{"formula": "ordered AlTe0.5Se0.5", "sg": "R3m, #160", "xc": "r²SCAN+D3(BJ)", "calculated electronic band gap [eV]": 1.38}
{"formula": "Ba2PCl", "sg": "R-3m", "case": "+4.5% uniaxial strain along [1-100], other dimensions held", "xc": "DFT (PBE)", "calculated Eg (direct) [eV]": 1.040}
{"formula": "HfZrSnS6", "case": "sheet, +2.4% biaxial strain in its plane", "xc": "hybrid DFT (HSE06)", "calculated electronic band gap [eV]": 1.58}
{"formula": "ZnTe", "sg": "F-43m", "case": "+1% biaxial strain in the (001) plane", "xc": "r²SCAN+D3(BJ)", "volume [Å³ per atom]": 28.3, "measured": "unstrained ZnTe (F-43m): volume = 28.22 Å³/atom (diffraction)"}
{"formula": "B5N4P", "sg": "R3m, #160", "xc": "PET-MAD-S 1.6 (machine-learned potential)", "volume [Å³ per atom]": 6.8}
{"formula": "GaInPAs", "sg": "P3m1, #156", "case": "uniaxial [0001] strain of -2%", "xc": "PET-MAD-S 1.6 (machine-learned potential)", "volume [Å³ per atom]": 24.0}
{"formula": "SnBaO2S", "sg": "P4/mmm, #123", "xc": "DFT (PBEsol)", "DOS at the Fermi level [states/eV per atom]": 0.130}
{"formula": "TaZnNdSrO6", "sg": "F-43m, #216", "xc": "DFT (PBE)", "remark": "not the ground state", "cell length a [Å]": 8.044, "crystal density [g/cm³]": 7.327, "nearest-neighbor distance averaged over all atoms [Å]": 2.156}
{"formula": "SiSn", "sg": "P-6m2", "xc": "DFT (LDA)", "bulk elastic modulus [GPa]": 66}
{"formula": "ordered Hf0.25Zr0.75O2", "sg": "C2/c, #15", "xc": "MACE-MPA-0 (machine-learned potential)", "volume [Å³ per atom]": 11.7}
{"formula": "m-hafnium oxide", "case": "biaxial ε∥ = -1.5%, (001) plane", "xc": "DFT (r2SCAN)", "remark": "doubtful", "hole conductivity effective mass (directional harmonic mean) [m_e]": 2.887, "strain-induced change in total energy [meV atom⁻¹]": 7.487}
{"formula": "InGaScAlO6", "sg": "R3", "case": "-1% uniaxial strain along [0001]", "xc": "DFT (PBEsol)", "volume [Å³ per atom]": 10.5}
{"formula": "TlCl (thallium chloride)", "sg": "Pm-3m, #221", "xc": "DFT (PBE)", "remark": "without LO-TO splitting", "top zone-centre optical mode [cm^-1]": 27, "measured": "zone-centre TO phonon = 63.71 cm⁻¹"}
{"formula": "PtO (platinum(II) oxide)", "sg": "P4_2/mmc, #131", "case": "cell parameters taken from PdO", "xc": "hybrid DFT (HSE06)", "calculated electronic band gap [eV]": 0.89, "measured": "PtO (phase not stated): band gap = 1.3 eV (anodic passive film on the metal)"}
{"formula": "Ni2PtIrSi4", "sg": "Pm, #6", "xc": "DFT (PBEsol)", "E_f [eV/atom]": -0.68}
{"formula": "ZnMgHg2S4", "sg": "P3m1, #156", "case": "P3m1-type order, 10% pairs of dissimilar atoms", "xc": "PBE0@PBE", "calculated electronic band gap [eV]": 1.75}
{"formula": "MgCd2Zn3O6", "sg": "Cm", "xc": "MACE-MPA-0 (machine-learned potential)", "remark": "without LO-TO splitting", "top zone-centre optical mode [cm^-1]": 511}
{"formula": "ZrTiCa2O6", "sg": "P4/mmm, #123", "xc": "SevenNet-l3i5 (machine-learned potential)", "E_f [eV/atom]": -3.05}
{"formula": "VMoS4", "sg": "P-6m2, #187", "xc": "rev-vdW-DF2", "N(E) within ~0.2 eV of EF [states/eV per atom]": 0.336, "spin polarization near EF [%]": -36.43, "maximum spin magnetic moment on a single atom [μB]": 0.673}
{"formula": "Sn2NiAu2Pd3", "sg": "Pmm2, #25", "xc": "DFT (PBEsol)", "E_f [eV/atom]": -0.28}
{"formula": "TaNb5As6", "sg": "P-6m2", "xc": "DFT (PBEsol)", "E_f [eV/atom]": -0.72}
{"formula": "AlGa2InO6", "sg": "Cm, #8", "case": "biaxial ε∥ = +0.8%, (001) plane", "xc": "DFT (PBEsol)", "strain-induced change in total energy [meV atom⁻¹]": 1.170, "mean in-plane stress σ∥ (positive = tensile) [GPa]": 2.407}
{"formula": "ordered Ga0.5Sc0.5N", "sg": "P3m1, #156", "xc": "GW (G₀W₀@PBE)", "calculated electronic band gap [eV]": 3.10}
{"formula": "AlGa2InSb4", "sg": "Pm, #6", "xc": "PET-OMAD-S (machine-learned potential)", "softest optical mode frequency at q = 0 (negative if unstable) [cm^-1]": 40.47}